Calculated properties

Q: What does DFT-r2SCAN give for the (100) surface of Pt2ZrAl (Fm-3m)?
A: The work function is 4.5 eV.

Q: What does DFT-r2SCAN give for Ba2Pd2Pb (C2/c)?
A: The density is 8.01 g/cm3, the cohesion energy is 3.68 eV per atom and the Fermi-level density of states is 0.627 per eV per atom.

Q: What does DFT-HSE06 give for beta-BiCsS$_2$?
A: The computed bandgap energy is 2.3 eV.
Measurements on it find a band gap of 1.43 eV (β, CsSbS2 type).

Q: What does DFT-r2SCAN give for the (10-12) surface of La2Cu3As3 (P6322)?
A: The surface energy σ is 0.8 J m⁻².

Task: estimate the DFT-r2SCAN result for Au$_4$La$_3$Ge$_4$ (Immm).
Answer: ΔE$_f$ -0.8 eV per atom

Task: estimate the DFT-r2SCAN result for Mo$_4$W$_2$Cs$_3$As$_6$(001) surface (I4/mmm).
Answer: surface energy σ 0.3 J m⁻²

Task: estimate the DFT-r2SCAN result for HfO2: polar orthorhombic HfO2 with 4 C and 1 N added, and 3 O removed, in charge state +1, structure 7e15a9.
Answer: net change in energy since the start -1.13 eV

Task: estimate the r2SCAN+rVV10 result for Mo1 Rh1 Zr2 (Fm-3m, cubic).
Answer: density 8.95 g/cm3, energy above the lowest-energy combination of other phases 34 meV/atom, cohesion energy 6.39 eV per atom and Fermi-level density of states 0.75 per eV per atom

Task: estimate the DFT-r2SCAN result for orthorhombic Ni$_2$Si.
Answer: density 7.56 g/cm3, energy above the lowest-energy combination of other phases -44 meV/atom, cohesion energy 5.19 eV per atom and Fermi-level density of states 0.47 per eV per atom
Measurements on Ni2Si (Pnma) find a density of 7.4 g/cm³ (orthorhombic, 298 K).

Task: estimate the r2SCAN+rVV10 result for IrLaGe (P4/nmm).
Answer: net spin moment 0.0 μB/atom

Q: What does r2SCAN+rVV10 give for In2ThBr6 (C2/c)?
A: The density is 5.49 g/cm3, the energy above the lowest-energy combination of other phases is -2 meV/atom and the cohesion energy is 3.71 eV per atom.

Task: estimate the DFT-PBE result for half-Heusler BiPtLa (F-43m).
Answer: volume per atom 28 Å3/atom

Task: estimate the DFT-r2SCAN result for Hg$_3$Cu$_2$Ni$_2$Ti$_4$ (I4/mmm).
Answer: volume per atom 16 Å3/atom

Task: estimate the DFT-r2SCAN result for HfSrCsF$_7$ (Imma) (ISPIN = 1).
Answer: ΔE$_f$ -3.9 eV per atom

Q: What does vdW-DF3-opt2 give for BaCaN (P-3m1)?
A: The energy barrier for interlayer sliding is 0.25 meV Å⁻² and the energy barrier for interlayer sliding at the more resistant gap if two exist is 1.50 meV Å⁻².

Task: estimate the DFT-PBEsol result for Sb impurity in Au at 115 °C and −1 GPa (remark: positive pressure is hydrostatic tension).
Answer: binding energy between a solute atom and a vacancy 0.217 eV, exchange barrier 0.514 eV and solute-induced relaxation volume 6.13 Å³

Task: estimate the r2SCAN+rVV10 result for Ge$_5$O$_8$F$_4$ (P2/m).
Answer: density 5.59 g/cm3, energy above the lowest-energy combination of other phases 18 meV/atom and cohesion energy 4.82 eV per atom

Q: What does DFT-r2SCAN give for L21 InCu$_2$Tb?
A: The ΔE$_f$ is -0.4 eV per atom.

Q: What does HSE06 defect energies with mass action give for MoS$_2$ doped to 10^19.3 cm⁻³ with niobium and grown at 700 °C with the anion chemical potential a fraction 0.3 of the way from the anion-poor to the anion-rich limit?
A: The log10 of the free hole concentration p in cm⁻³ is 18.19, the log₁₀ solid solubility (cm⁻³) is 20.13 and the solute supersaturation Δμ is -0.295 eV.

Q: What does DFT-r2SCAN give for CuPdO2 (Pmmm)?
A: The net spin moment is 0.0 μB/atom.

Q: What does DFT-r2SCAN give for RhAcGe(101) surface (Pnma)?
A: The surface energy σ is 0.7 J m⁻².

Q: What does DFT-r2SCAN give for Re3As7 (Im-3m)?
A: The ΔE$_f$ is -0.1 eV per atom.
Experimentally, it has a formation enthalpy of -95.395 kJ/mol (single crystal, 298.15 K).

Task: estimate the VASP (LDA) result for +2%-strained InP with one Ge atom knocked off its site.
Answer: threshold energy for atomic displacement 8.38 eV, recombination barrier 0.767 eV and defect-pair relaxation volume 4.09 Å³

Q: What does DFT-r2SCAN give for GaZr$_2$ (I4/mcm)?
A: The ΔE$_f$ is -0.5 eV per atom.
Experiment gives it a formation enthalpy of -160 kJ/mol (give or take 0.022, by direct synthesis calorimetry).